At the HSE06 level, ordered Pb₂SnTe₁.₅Se₁.₅ [C2/m] shows a computed VBM–CBM gap of 0.46 eV.

According to evGW@r2SCAN, K2Y2Si2SeS7 [P1] has a computed VBM–CBM gap of 4.78 eV.

According to PBEsol+DMFT, CrGa₂S₄ [P-3m1] has a computed VBM–CBM gap of 0.00 eV.

At the sX-LDA level, the (110) facet of In₂GeS [I-42d] (8.5 Å film) shows a computed VBM–CBM gap of 1.05 eV.

At the HSE03 level, the (100) facet of VO₂ [I4/m] (10.0 Å film) (remark: doubtful) shows a computed VBM–CBM gap of 0.69 eV. In experiments on bulk VO2 (monoclinic M1, P21/c), the band gap is 0.6 eV.

According to HSE06, Ir₂NiO₆ [P4₂/mnm] has a computed VBM–CBM gap of 0.00 eV.

According to HISS, the (010) facet of RbAu₂PSe₄ [I222] (12.0 Å film) has a computed VBM–CBM gap of 2.97 eV.

According to HSE06, Si3GeC4 [Cm] has a computed VBM–CBM gap of 2.95 eV.

At the HSE06 level, the (100) facet of BaCuCrAs₂ [I-4m2] (4.1 Å film) (remark: doubtful) shows a computed VBM–CBM gap of 0.46 eV.

According to HSE06, the (001) facet of NiFe [I4₁/amd] (12.4 Å film) has a computed VBM–CBM gap of 0.00 eV.

According to HSEsol, Ca₆IrAg₅ [Cmmm] has a computed VBM–CBM gap of 0.00 eV.

According to HSE06, the (11-20) surface of Ge3Si6C [R3m] (3.7 Å film) has a computed VBM–CBM gap of 1.05 eV.